Calculated properties

crystal  symmetry  system  theory  remark  result  lab value
W3Mo4  #69  +1.6% biaxial (001) strain at constant perpendicular cell length  EAM (force field)  -  strain-induced change in total energy 15.82 meV per atom; mean in-plane normal stress in the tension-positive convention 9.643 GPa  -
iron  #225  -  PW91  doubtful  average volume per atom 10.3 A^3/atom  Fe (Im-3m): volume 11.77 Å³/atom (300 K, diffraction)
ordered W0.5Mo0.5Se2  #59  uniaxial strain ∥ [010]: +0.5%  GFN1-xTB (tight binding)  -  average volume per atom 19.4 A^3/atom  -
rock-salt titanium nitride  -  -  WC  -  average volume per atom 9.3 A^3/atom  volume 9.51 Å³/atom (diffraction)
SiCO4  #5  -  LDA  -  average volume per atom 12.3 A^3/atom  -
CuBiF4  Cmmm  -  r2SCAN  doubtful  electronic DOS in a window of about ±0.2 eV centered on the Fermi energy 0.324 states/eV per atom  -
W  Im-3m  -  PBE  -  average volume per atom 16.2 A^3/atom  volume 15.85 Å³/atom (298 K, diffraction)
CsLuTi2O6  #38  -  PBEsol+U  -  direction-averaged hole mass m_h (harmonic mean) 1.493 m0  -
Mn3SnC  P-4m2  -  PBE  -  average volume per atom 12.1 A^3/atom  -
GeZn2O3  #8  -  HSE06@PBE  -  calculated band gap 2.36 eV  -
La2Ni5Cu5  Amm2  -1.5% biaxial strain in the (001) plane  PBE  -  lattice parameter a 8.003 Å; unit cell dimension b 5.007 Å; lattice constant c 8.883 Å; mass per unit volume 8.294 g cm⁻³; average nearest-neighbor distance 2.535 Å; smallest first-neighbour distance of nickel 2.445 Å  -
corundum-type indium oxide  -  -  r2SCAN  -  average volume per atom 12.8 A^3/atom  volume 12.61 Å³/atom (diffraction)
SrAl2Ga2  #164  -  PW91  doubtful: the k-mesh, or the interpolation on it, may be too coarse  average volume per atom 24.4 A^3/atom  -
PtPd5Si3  #38  -  r2SCAN  -  electronic DOS in a window of about ±0.2 eV centered on the Fermi energy 0.188 states/eV per atom  -
SrPbTi2O6  #107  -  PBE  -  bulk modulus 73 GPa  -
Nb2TiVS8  Cm  +3% biaxial strain in the (001) plane  PBEsol  -  electronic DOS in a window of about ±0.4 eV centered on the Fermi energy 0.483 states/eV per atom; near-E_F spin polarization 24.94 %; maximum site-projected spin moment 0.979 μ_B; strain-induced change in total energy 18.55 meV per atom; mean in-plane normal stress in the tension-positive convention 4.506 GPa  -
spinel chromium(II,III) oxide  #227  P = 8 GPa  PBEsol  -  net magnetization 0.29 μB per atom  -
ScGa2AlO6  #187  -  r2SCAN  -  average volume per atom 10.6 A^3/atom  -
LiCa2LaTi4O12  #139  -  SevenNet-l3i5 (machine-learned potential)  -  average volume per atom 11.8 A^3/atom  -
stishovite (silica)  #136  P = 4 GPa  r2SCAN  -  calculated band gap 6.28 eV  SiO2 (P42/mnm) at ambient pressure: optical gap 8.75 eV (single crystal, 290 K, optical absorption threshold)
AlPS2Te2  #5  -  PBE+D3  -  average volume per atom 30.3 A^3/atom  -
LiInPCl  #187  -  r2SCAN  -  electronic DOS in a window of about ±0.2 eV centered on the Fermi energy 0.706 states/eV per atom; mean Fermi speed 2.299 10⁵ m/s  -
BaSr2CrO5  I4/mcm  -  PBE+U  -  net magnetization 0.22 μB per atom  -
Pb2ZrTaO6  #123  biaxially strained by -0.75% in the (001) plane  WC  -  electronic DOS in a window of about ±0.2 eV centered on the Fermi energy 0.425 states/eV per atom; strain-induced change in total energy 1.963 meV per atom; mean in-plane normal stress in the tension-positive convention -2.989 GPa  -